[PBEsol] KMg4As3 [P4/mmm] (remark: doubtful): average high-frequency dielectric constant = 8.049, mean phonon thermal conductivity κph at a temperature of 300 K = 1.675 W m⁻¹ K⁻¹, lattice thermal conductivity κ⊥ (normal to c) at 300 K = 2.306 W m⁻¹ K⁻¹, lattice thermal conductivity parallel to c (300 K) = 0.412 W m⁻¹ K⁻¹, direction-averaged lattice contribution to the thermal conductivity at 300 K with every element isotopically pure = 1.724 W m⁻¹ K⁻¹, directionally averaged long-wavelength refractive index = 2.837
[LDA] TiRuCoGa [F-43m, no. 216], P = 8 GPa (remark: without LO-TO splitting): highest-frequency Γ mode without LO–TO splitting = 275 cm-1
[HSE06] TiNiP [P63/mmc]: mean density of states in a window of roughly ±0.2 eV centred on EF = 0.481 states/eV per atom, polycrystalline shear modulus in the Voigt-Reuss-Hill approximation = 91.62 GPa, Young's modulus E in the Hill approximation = 236.8 GPa, elastic tensor component C11 = 370.0 GPa, elastic tensor component C12 = 206.3 GPa, elastic tensor component C13 = 97.59 GPa
[PBEsol] V2MoO8 [Cm, no. 8]: ΔEf = -2.18 eV atom⁻¹
[DD-r2SCANH] CuNbO3 [C2/m, no. 12]: theoretical energy band gap = 2.49 eV [lab value: band gap = 2.0 eV]
[PBEsol] LiYTe2 [P-3m1, no. 164]: static dielectric constant = 20.3
[PBEsol] ScSnIO6 [P312, no. 149], +1.2% (0001) biaxial strain: mean atomic volume = 14.2 Å^3/atom
[r2SCAN] ordered In0.5Al1.5NAs [P3m1, no. 156]: mean atomic volume = 17.5 Å^3/atom
[MACE-MPA-0+D3(BJ) (machine-learned potential)] SrScAgS3 [Cmcm]: bulk modulus B0 = 64 GPa
[r2SCAN] CsKCaH4 [I4mm, no. 107]: θD^el = 259.4 K
[r2SCANh+SOC] Ag2HgSiSe4 [Pmn21]: theoretical energy band gap = 1.03 eV
[WC] AuMnO2 [C2/m, no. 12] (remark: not the ground state): mean density of states in a window of roughly ±0.2 eV centred on EF = 0.131 states/eV per atom, spin polarization around the Fermi energy = 30.73 %, maximum atom-resolved spin moment = 3.441 Bohr magnetons
[rVV10] Hf2Sn2PtS10 [P-3m1, no. 164]: electron band mass = 0.56 m_0
[TM] Li2CaSnTe2Se2 [Fmm2]: electron band mass = 1.28 m_0
[PBEsol] K2MgGeSe4 [I-42m, no. 121], +2.4% (110) biaxial strain: mean atomic volume = 27.0 Å^3/atom
[DD-r2SCANH] AlLuO3 [P-6m2]: theoretical energy band gap = 5.64 eV
[PBEsol] LiGaS2 (lithium thiogallate) [P-4m2, no. 115], fixed LiInS2 cell (remark: without LO-TO splitting): highest-frequency Γ mode without LO–TO splitting = 321 cm-1
[HSE06] ordered Mg0.4Cd0.6S [Imm2, no. 44]: theoretical energy band gap = 2.75 eV
[LDA] Ti3RePd2 [P4/mmm], on the lattice of Ti3ReNi2: mean density of states in a window of roughly ±0.2 eV centred on EF = 0.950 states/eV per atom
[TASK] Ca2CoO3 [P-3m1], on the lattice of Ca2MnO3: net magnetic moment μ = 0.50 Bohr magnetons per atom
[HISS] LaHgS2 [Pmma, no. 51]: mean density of states in a window of roughly ±0.2 eV centred on EF = 0.571 states/eV per atom
[r2SCAN] InAl2N3 [P3m1, no. 156], -1% uniaxial deformation along [0001]: theoretical minimum direct band gap = 1.684 eV
[PBEsol] wolframite-type scandium tantalate, -2% uniaxial deformation along [010]: total energy per atom referenced to zero strain = 2.417 meV/atom, uniaxial stress (+ tensile, − compressive) = -3.349 GPa
[r2SCAN] ordered Rb0.5K1.5O [P-4m2, no. 115] (remark: without LO-TO splitting): highest-frequency Γ mode without LO–TO splitting = 306 cm-1